## ZrTa₂C₃ (I4/mmm), under uniaxial strain of +2.4% in the [100] direction, other dimensions fixed
SevenNet-0 (machine-learned potential) results
energy difference ΔE with respect to the unstrained lattice: 9.742 meV per atom
axial stress under uniaxial loading (tensile positive): 10.79 GPa

## C₆H₃F₃ (C2/c), at 6 GPa
HSE06+D3(BJ) results
theoretical lowest direct bandgap: 5.343 eV

## MnFe₆Ge₆ (P6/mmm), uniaxial [112̄0] strain of -1%
r2SCAN results
net spin moment: 1.30 Bohr magnetons per atom

## Ga₂CS (P4̄m2)
PBEsol results
Debye characteristic temperature from elastic data: 488.1 K

## FeTi₂Si₂ (C2/m), (001)-plane biaxial strain: -3%
r2SCAN results
average DOS within approximately ±0.2 eV of the Fermi level: 0.470 states/eV per atom
energy difference ΔE with respect to the unstrained lattice: 31.96 meV per atom
average in-plane stress (tensile positive): -12.66 GPa

## Pt₇Ni₅ (Pmm2), (010)-plane biaxial strain: +2%
HSE12 results
average DOS within approximately ±0.4 eV of the Fermi level: 0.310 states/eV per atom
spin polarisation of the electronic states near the Fermi level: -9.54 %
largest local magnetic moment (spin contribution): 1.449 Bohr magnetons

## V₂Se₃ (C2/m), uniaxial [010] strain of +0.8%
rVV10 results
remark: doubtful: the average over energy may be far from the value at the Fermi level itself, and can even change the other way
average DOS within approximately ±0.2 eV of the Fermi level: 0.477 states/eV per atom

## Mg₂SiTe₄ (I4̄2m)
r2SCAN results
bulk modulus B: 25 GPa

## C3H12AlN (R3m), +3.6% biaxial strain in the (11-20) plane, other dimensions held
HSE06+D3 results
theoretical lowest direct bandgap: 6.761 eV
harmonic average of the effective mass of holes over crystal directions: 3.875 m_e
energy difference ΔE with respect to the unstrained lattice: 0.421 meV per atom
average in-plane stress (tensile positive): 0.514 GPa

## ZrSiO₄ (zirconium silicate) (Cmmm)
r2SCAN results
static dielectric constant ε_0: 29.8
experimental value: ZrSiO4 (phase not stated): static permittivity = 12.6

## LaSO (Cmce), -3.6% biaxial strain in the (010) plane, other dimensions held
PBE0@PBE results
theoretical energy gap: 3.39 eV
experimental value: LaSO (Cmce): optical gap = 2.56 eV (the onset of absorption within the sulphur pairs, at an unstated temperature, by diffuse reflectance, on a powder)

## TaZrSe₂ (P6₃/mmc)
rev-vdW-DF2 results
formation energy from the elements: -0.54 eV per atom